Computed values

Formula & Space group & Case & Theory & Remark & Result & experiment \\
\hline
anti-CdCl2-type Cs$_{2}$O & R$\bar{3}$m, rhombohedral & (11$\bar{2}$0)-oriented surface, 8.2-Å-thick slab & DFT (LDA) & - & ionization potential (IP) 2.42 eV & - \\
MnFe2NiB2 & Fmm2 & Li substituting for Ni, 1 in 6 & DFT-r2SCAN & - & a-axis lattice constant 4.242 Å; cell length b 7.253 Å; c 7.190 Å; average distance from the dopant site to its 15 nearest neighbors 2.524 Å; ΔV$_{atom}$/V$_{atom}$ 0.081 % & - \\
layered perovskite KLaTiO$_{4}$ & - & (100)-oriented surface, 7.6-Å-thick slab & DFT-HSE06 & - & calculated E$_{gap}$ 4.38 eV & bulk KLaTiO4 (P4/nmm): band gap 4.09 eV (powder) \\
trigonal Pd$_{6}$GeSi$_{2}$ & P31m, trigonal & substitutional Au on the Pd site (11-fold site), 1 out of 18 & DFT-PBE & doubtful: it includes the strain energy of another functional's geometry & substitutional energy 0.80 eV & - \\
GeAs2-type SiP$_{2}$ & - & - & GLLB-SC & - & electron band mass 0.33 m_0 & - \\
trigonal ordered MoS$_{0.75}$Se$_{1.25}$ & P3m1, trigonal & - & r²SCAN+D3(BJ) & - & a-axis lattice constant 3.251 Å; c 25.50 Å & - \\
orthorhombic ordered Sn$_{0.5}$Ge$_{0.5}$O$_{2}$ & Cmmm, orthorhombic & (100)-oriented surface, 12.9-Å-thick slab & DFT (LDA) & doubtful: it includes the strain energy of another functional's geometry & surface energy σ 1.42 J m⁻² & - \\
rhombohedral RbLuS$_{2}$ & R$\bar{3}$m, rhombohedral & - & HSE06@PBE & - & calculated largest eigenvalue gap in the neighborhood of the Fermi level 3.339 eV; calculated energy of the lowest unoccupied state relative to the highest occupied state 3.339 eV & RbLuS2 (R-3m): band gap 4.0 eV (doped, band edge in photoluminescence excitation) \\
InGa$_{5}$Se$_{4}$S$_{2}$ & - & atomically thin sheet & DFT-PBEsol & - & calculated E$_{gap}$ 1.96 eV & - \\
rhombohedral Sc$_{2}$YInO$_{6}$ & R3, rhombohedral & - & DFT-PBEsol & doubtful & harmonic mean of the directional hole effective masses 2.678 m_0 & - \\
Hf2Sn2S7Te & Cm & - & PBE0 & - & calculated largest eigenvalue gap in the neighborhood of the Fermi level 1.236 eV; calculated energy of the lowest unoccupied state relative to the highest occupied state 1.236 eV & - \\
tetragonal LaIrP & I4$_{1}$md, tetragonal & substitutional As on the P site, 1 out of 10 & PET-MAD-S 1.6 (machine-learned potential) & - & substitutional energy 0.46 eV & - \\
cubic CsRbPtCl$_{6}$ & F$\bar{4}$3m, cubic & - & DFT-PBE & - & K$_{0}$ 10 GPa & - \\
ZrSSe & P-3m1 & sheet, 4 layers & DFT-r2SCAN & - & conduction band minimum below the vacuum level 5.30 eV & - \\
InGaAlAsSb2 & Cm & - & DFT-PBE & - & mean Ga–neighbor distance (4 nearest neighbors) 2.632 Å; mean In–neighbor distance (4 nearest neighbors) 2.770 Å & - \\
monoclinic In$_{2}$Ga$_{2}$N$_{3}$As & Cm, monoclinic & - & LAK & doubtful: it includes the strain energy of another functional's geometry & excess enthalpy over a mechanical mixture of Cm In$_{4}$N$_{3}$As and Cm Ga$_{4}$N$_{3}$As 121.7 meV/atom & - \\
TiTaC & Imma & - & DFT-r2SCAN & doubtful: it includes the strain energy of another functional's geometry & enthalpy of formation -0.68 eV atom⁻¹ & - \\
CsCl-type YCu & - & substitutional Ag on the Cu site, 1 out of 16 & DFT-PBEsol & - & density of states within about 0.4 eV of the Fermi energy 0.709 states/eV per atom & - \\
orthorhombic CsAuTe & Pmma, orthorhombic & substitutional Sb on the Te site, -2.4% biaxial strain in the (001) plane, 1/8 doping & DFT-PBEsol & - & a-axis lattice constant 5.781 Å; cell length b 5.259 Å; c 7.417 Å; ΔV$_{atom}$/V$_{atom}$ 0.371 % & - \\
tetragonal WCrO$_{6}$ & P4/n, tetragonal & atomically thin sheet, 2-layer slab & DFT (LDA) & doubtful & ionization potential (IP) 8.58 eV & - \\
LiNbO$_{3}$ & - & (10$\bar{1}$1) slab, around 9 angstroms thick, outermost oxygen swapped out for selenium & optB88-vdW & - & ionization potential (IP) 6.70 eV & - \\
orthorhombic ordered GaP$_{0.5}$As$_{0.5}$ & Pmn2$_{1}$, orthorhombic & (100)-oriented surface, 3.9-Å-thick slab & DFT-r2SCAN & - & conduction band minimum below the vacuum level 3.66 eV & - \\
rhombohedral NiAl & R$\bar{3}$m, rhombohedral & (11$\bar{2}$0)-oriented surface, 4.1-Å-thick slab & DFT-PBEsol & - & average nearest-neighbour interatomic distance 2.440 Å; separation of the film's two opposite outermost atomic planes 2.828 Å; minimum nearest-neighbour distance 2.381 Å & - \\
monoclinic HfGeZrTiO$_{8}$ & P2, monoclinic & - & DFT-PBE & - & Debye temperature Θ$_{D}$ from the average sound velocity 423.4 K & - \\
zinc-blende GaN & F-43m & (110) surface, 11.3 Å film & DFT-PBE & doubtful: it includes the strain energy of another functional's geometry & surface energy σ 1.88 J m⁻² & - \\
monoclinic ordered Ta$_{0.5}$Nb$_{0.5}$N & Pc, monoclinic & - & DFT-r2SCAN & - & v$_{t}$ (polycrystal) 4.714 km s⁻¹; Debye temperature Θ$_{D}$ from the average sound velocity 700.6 K & - \\
rhombohedral CaZnO$_{2}$ & R$\bar{3}$m, rhombohedral & - & DFT-r2SCAN & - & calculated smallest valence-to-conduction band gap at the same k-point 2.853 eV & - \\
PtNiCu2 & Cm & - & EAM (force field) & - & lowest zone-centre optic mode frequency (negative when imaginary) 100.7 1/cm & - \\
monoclinic ZrO$_{2}$ & P2$_{1}$/c, monoclinic & (010)-oriented surface, 5.2-Å-thick slab & HSE06@PBE & - & ionization potential (IP) 5.08 eV & - \\
cubic HfMo$_{2}$ & Fd$\bar{3}$m, cubic & substitutional Re on the Mo site, 1 out of 16 & DFT-PBEsol & - & density of states within about 0.4 eV of the Fermi energy 0.564 states/eV per atom & - \\
hexagonal MnB$_{2}$ & P6/mmm, hexagonal & substitutional Cr on the Mn site, 1 out of 8 & revTPSS & - & density of states within about 0.4 eV of the Fermi energy 0.250 states/eV per atom; spin polarisation near the Fermi level -13.54 %; net spin magnetization integrated over the cell 0.350 μB; largest single-site spin moment (m$_{max}$) 2.356 μB & - \\
cubic AlN & F$\bar{4}$3m, cubic & substitutional Ge on the Al site, 1 out of 27 & PBE+D3 & doubtful & net spin magnetization integrated over the cell 0.319 μB; largest single-site spin moment (m$_{max}$) 0.013 μB & - \\